orthorhombic TiSiO4 (titanium orthosilicate) (Cmmm), (010)-plane biaxial strain: +1%
functional: PBE0
calculated direct band gap: 3.421 eV

fluorite magnesium fluoride
functional: HSE
calculated direct band gap: 9.061 eV
expt.: MgF2 (P42/mnm): band gap 12.4 eV (reflectance)

tetragonal LaTaO4 (lanthanum tantalate) (P-4m2)
functional: r²SCAN
calculated direct band gap: 2.925 eV

trigonal BiSbTe2 (P3m1)
functional: PBE+D3(BJ)
remark: doubtful: the gap is so narrow that the bands may be crossed or inverted
calculated direct band gap: 0.058 eV

hexagonal germanium dioxide, (10-10)-plane biaxial strain: +1%
functional: HSE06@PBE
calculated direct band gap: 5.088 eV
expt.: unstrained GeO2 (hexagonal, quartz type, P3121): band gap 6.6 eV

calcite-type gallium borate
functional: GW (G₀W₀@PBE)
calculated direct band gap: 6.070 eV

Hf3Ge3N8 (R3)
functional: DFT-LDA
calculated direct band gap: 1.434 eV

rutile-type ZrO2 (P42/mnm), -0.75% biaxial strain in the (001) plane
functional: GGA-PBE
calculated direct band gap: 3.619 eV
expt.: unstrained ZrO2 (monoclinic, P21/c): smallest direct gap 5.3 eV (electron energy loss spectroscopy)

hexagonal ordered Na0.5Li0.5S (P6_3/mmc)
functional: HSEsol
calculated direct band gap: 2.460 eV

hexagonal GaN (gallium nitride) (P6_3/mmc)
functional: GW (G₀W₀@LDA)
calculated direct band gap: 2.980 eV
expt.: GaN (P63mc): band gap 3.39 eV (300 K)

orthorhombic Al3In2P2As3 (Imm2)
functional: GGA-PBEsol
calculated direct band gap: 1.204 eV

cubic SrS (strontium sulfide) (Fm-3m), at the lattice parameters of SrSe
functional: HSE03
calculated direct band gap: 3.882 eV
expt.: unstrained SrS (NaCl structure, Fm-3m): smallest direct gap 4.83 eV (2 K, at X)

α-HFeO2, (010)-plane biaxial strain: +2%
functional: GGA-PBE
calculated direct band gap: 0.395 eV

Dion–Jacobson layered perovskite Nb2LaCsO7
functional: GGA-PBE
calculated direct band gap: 1.812 eV

24R-SiC (R3m), +3% biaxial strain in the (0001) plane
functional: GGA-PBEsol
calculated direct band gap: 2.659 eV
expt.: unstrained SiC (3C, F-43m): smallest direct gap 5.8 eV (X5v-X1c critical point transition, assigned with band calculation, reflectivity)

orthorhombic SbNbO4 (Cmmm)
functional: GGA-PBEsol
calculated direct band gap: 0.381 eV
expt.: SbNbO4 (Pna21): band gap 3.1 eV (powder, diffuse reflectance)

monoclinic CsGaTe2 (cesium gallium telluride) (C2/c), (010)-plane biaxial strain: -1%
functional: HSE06@PBE
calculated direct band gap: 2.208 eV

CdTeMoO6, sheet, +3% uniaxial strain in its plane, at right angles to a shortest lattice vector, other dimensions held
functional: DFT-LDA
calculated direct band gap: 3.141 eV

hexagonal ZrSiC2 (P6_3mc), +3% (0001) biaxial strain, out-of-plane dimension fixed
functional: GGA-PBEsol
calculated direct band gap: 0.950 eV

tetragonal MgTiO3 (magnesium titanate) (P4mm)
functional: mBJ
calculated direct band gap: 4.236 eV
expt.: MgTiO3 (R-3): band gap 3.7 eV (298 K)

cubic AuAl5S8 (gold aluminum sulfide) (F-43m)
functional: PBE0
calculated direct band gap: 2.803 eV

hexagonal YBe2N2Cl (P-6m2), +1.6% (0001) biaxial strain, out-of-plane dimension fixed
functional: HSE06@PBE
calculated direct band gap: 3.154 eV

orthorhombic SnGe2O6 (C222), at the lattice parameters of Ti2SnO6
functional: DFT-LDA
calculated direct band gap: 1.486 eV

HfZrO4 (Pc), +2.4% uniaxial strain along [010], other dimensions held
functional: HSE06@PBE
calculated direct band gap: 6.243 eV